Q: What does r²SCAN give for the Al2GaP3 (010) surface (Pmn2_1)?
A: The ionisation energy is 5.99 eV.

Experimentally, Ag4CdGe2S7 (Cc) has a volume of 22.37 Å³/atom (diffraction).
Task: estimate the r²SCAN+rVV10 result for Ag4CdGe2S7 (Cc) (no spin).
Answer: mean atomic volume 22.2 Å³/atom

In experiments on TaZn2N3 (alloy, P63mc), the band gap is 2.4 eV (film, UV-Vis absorption).
Q: What does HSE06 give for TaZn2N3 (Cmc2_1)?
A: The computed direct band gap is 3.58 eV and the bandgap calculated with spin–orbit coupling (SOC) is 3.48 eV.

Task: estimate the r²SCAN+rVV10 result for the ordered Zr0.2Ti0.8Be (101) surface (P4/mmm).
Answer: surface energy per unit area 2.83 J/m²

Task: estimate the r²SCAN+rVV10 result for Au3K3Br8 (C2/c).
Answer: formation energy from the elements -0.97 eV atom⁻¹

Q: What does r²SCAN+rVV10 give for the CdCuAgSiS4 (103) surface (I-4)?
A: The surface energy per unit area is 0.64 J/m².

Task: estimate the r²SCAN+rVV10 result for brannerite V2CdO6.
Answer: computed band gap Eg 2.50 eV

Q: What does RPBE give for the Ir6Zr2B (111) surface (Fm-3m) (slab: large)?
A: The O adsorption energy (RPBE) is -0.21 eV.

Task: estimate the HSE06 result for CuAgS (Cmcm).
Answer: HSE06 hole complexity factor 1.4, HSE06 hole effective mass along the lightest direction 0.29 m₀, HSE06 hole effective mass along the heaviest direction 1.95 m₀, minimum vertical separation between the two highest valence bands near the VBM (HSE06) 0.12 eV, assured Nv*K* for holes (HSE06) 1.4 and assured hole DOS mass mdh calculated with the HSE06 hybrid functional 0.73 m₀

Q: What does r²SCAN give for SrUO3 (Pnma)?
A: The total magnetic moment per atom is 0.40 μB/atom.

Q: What does the study of adsorption in HSE06+D4 (starting from r²SCAN's structures) give for the (131) surface of Hf5TiN6 (C2/m)?
A: The CO adsorption energy (HSE06+D4) is -1.21 eV.

Task: estimate the r²SCAN+rVV10 result for CNS2F5 (P-1).
Answer: total magnetic moment per atom 0.00 μB/atom

Task: estimate the r²SCAN result for ZrBi4Si5O18 (Pm).
Answer: computed direct band gap 4.19 eV

In experiments on CuIn5Te8 (alloy, I-42m), the band gap is 0.94 eV (UV-vis absorption).
Task: estimate the r²SCAN+rVV10 result for CuIn5Te8 (P-42m).
Answer: computed band gap Eg 0.64 eV

Q: What does HSE06 give for SnZn16Si7O40 (Cm)?
A: The computed band gap Eg is 3.97 eV.

Task: estimate the r²SCAN+U result for MoV3O6 (R-3).
Answer: shear modulus 71 GPa and modulus of elasticity in tension 190 GPa

Q: What does HSE06 give for Ac2Sr2O5 (Cmce)?
A: The computed direct band gap is 4.98 eV, the bandgap calculated with spin–orbit coupling (SOC) is 4.85 eV, the density ρ is 7.69 g/cm³ and the energy above the convex hull of competing phases is 105 meV per atom.

Task: estimate the r²SCAN+rVV10 result for the (221) surface of LiGe3Te4 (Cmmm).
Answer: surface energy per unit area 0.39 J/m²

Q: What does r²SCAN give for GdNi2Cd (Pmma) (remark: the magnetic order is undecided)?
A: The total magnetic moment per atom is 1.78 μB/atom.

Task: estimate the r²SCAN+rVV10 result for InBi3S6 (P2_1/m).
Answer: bulk modulus K 42 GPa

Task: estimate the r²SCAN result for the In2Sr4N (100) surface (I4_1/amd).
Answer: work function φ 2.77 eV

Task: estimate the r²SCAN result for SnPbBe2P4 (I-4).
Answer: formation energy from the elements -0.19 eV atom⁻¹

Task: estimate the r²SCAN result for the Cu2Sc5 (30-1) surface (C2/c).
Answer: work function φ 3.16 eV

Q: What does r²SCAN+rVV10 give for N8O16PtAs7F48 (P-1)?
A: The mean atomic volume is 12.1 Å³/atom.

Task: estimate the r²SCAN result for ZrSc4N5 (Immm).
Answer: equilibrium crystal shape (ECS) elongation 1, flatness of the Wulff construction 1, Wulff-shape surface energy Σγ_hkl A_hkl/ΣA_hkl 1.43 J/m², energy of formation of a 5 nm nanocrystal -2.015 eV atom⁻¹ and particle sphericity from the Wulff construction 0.81

Task: estimate the r²SCAN result for the (11-1) surface of CsTlO (C2/m).
Answer: surface energy per unit area 0.18 J/m²

Q: What does r²SCAN+U+rVV10 give for the BiNiO5As (1-11) surface (P-1)?
A: The ionisation potential from a semi-local functional is 7.16 eV and the electron affinity at the semilocal level is 3.62 eV.

Q: What does r²SCAN give for Si2Te (Cmcm)?
A: The total magnetic moment per atom is 0.00 μB/atom.

Task: estimate the r²SCAN+rVV10 result for FeTaSi (Pnma).
Answer: formation energy from the elements -0.54 eV atom⁻¹

Task: estimate the HSE06 result for ZrSi2O6 (C2/c).
Answer: mean atomic volume 13.3 Å³/atom

Q: What does r²SCAN give for MgAl2Se4 (R-3m)?
A: The mean atomic volume is 24.7 Å³/atom.

Experiment gives CoY (amorphous) a saturation moment per atom of 0.3 μB (film, 4.2 K).
Q: What does r²SCAN give for CrB-type CoY?
A: The highest magnetic moment on any atom is 1.48 Bohr magnetons, the saturation magnetisation μ_0M_s is 0.00 T, the modulus of the electron spin polarization P(EF) is 0.00 % and the energetic preference for ferromagnetism over the lowest-lying alternative ordering is -65 meV per magnetic atom.